Simulation summary

## YGa2ScN4 (P3m1)
PET-MAD-S 1.6 (machine-learned potential) results
average volume per atom: 13.8 Å^3/atom

## TaV2W3 (Cmmm)
LDA results
cell parameter a: 3.101 Å
b lattice parameter: 4.449 Å
lattice constant c: 12.88 Å
ρ: 15.59 g/cm3
mean NN distance: 2.606 Å
minimum nearest-neighbour distance: 2.585 Å

## ScInGa2O6 (R3), Si substituting for In (SiIn), 1 in 4
PBE results
substitutional energy: -0.45 eV

## Ga4Al2PAs5 (P3m1), In substituting for Ga (InGa) (site 4 of 4), 1 in 12
PBEsol results
calculated widest band gap in the vicinity of the Fermi level: 0.662 eV
calculated energy separation between the highest filled and lowest empty states: 0.662 eV

## Ga4PAsSb2 (Cm)
PET-OMat-S (machine-learned potential) results
remark: without LO-TO splitting
highest Γ-point phonon frequency: 324 cm-1

## As2S3, sheet
PBE results
ionization potential (IP): 5.99 eV

## SnBeS2 (Cm), isolated sheet, 4 layers
PBE+D3(BJ) results
remark: doubtful
E_vac − E_CBM: 4.72 eV

## SbSeI (antimony selenoiodide) (P2_1/c), S substituting for Se (SSe), 1 in 12
rev-vdW-DF2 results
substitutional energy: -0.18 eV

## CoIrCl6, In substituting for Ir (InIr) in a sheet, 1 in 4
WC results
E_vac − E_CBM: 5.46 eV

## W2MoSi6 (C2/m)
r2SCAN results
density of electronic states g(E) within roughly 0.2 eV on either side of the Fermi level: 0.070 states/eV per atom

## Al2AsSb (R3m), (11-20) surface, 6.3 Å film
LAK results
calculated electronic band gap: 0.44 eV

## GeSb2SeTe3 (R3m), isolated sheet, 1 layer
rev-vdW-DF2 results
remark: doubtful
ionization potential (IP): 5.25 eV

## WMoSe4 (P-6m2), neutral Se vacancy (VSe) (next to 3 Mo), under -1.2% of biaxial strain in the (0001) plane, 24-atom cell
r2SCAN+rVV10 results
calculated widest band gap in the vicinity of the Fermi level: 0.365 eV
calculated energy separation between the highest filled and lowest empty states: 0.365 eV
expt.: Mo0.5W0.5Se2 (monolayer, P63/mmc): optical gap 1.57 eV (monolayer, 300 K, photoluminescence)

## Hf4GeSiN8 (C2/m)
PBEsol results
m_h* (harmonic average over directions): 0.576 m₀

## Ga2HfMoO8 (Cm)
WC results
remark: doubtful
electron band mass: 2.20 m₀

## YbTlSSe (R3m), neutral antisite S on the Se sublattice (SSe), 28-atom cell
PBEsol results
mean outward NN displacement Δr around the defect: -0.063 Å
maximum atomic displacement in the host lattice: 0.072 Å

## ScTeI, isolated sheet
PBEsol results
remark: doubtful
E_vac − E_CBM: 4.53 eV

## BaSrGa8 (C2/m)
PBE results
average volume per atom: 22.7 Å^3/atom

## ThCoSi3 (I4mm), neutral antisite Th on the Co sublattice (ThCo), 25-atom cell
PBEsol results
density of electronic states g(E) within roughly 0.4 eV on either side of the Fermi level: 0.557 states/eV per atom

## Sc2GaN3 (P-3m1), Zr substituting for Sc, 1 in 8
MACE-MPA-0 (machine-learned potential) results
substitutional energy: 0.35 eV

## CuZn2InSe4 (I-42m), neutral In vacancy (VIn), 32-atom cell, from the pure elements
PBE results
remark: doubtful: it includes the strain energy of another functional's geometry
defect formation enthalpy ΔH_f: 2.45 eV

## TaNb3N4 (C2)
r2SCAN results
enthalpy of formation: -1.34 eV per atom

## HfSTe, isolated sheet
PBE results
average in-plane Young's modulus Y_2D: 61.00 N/m

## B2 LaHg, (110) surface, 11.1 Å film
PBE results
surface energy per unit area: 0.67 J/m^2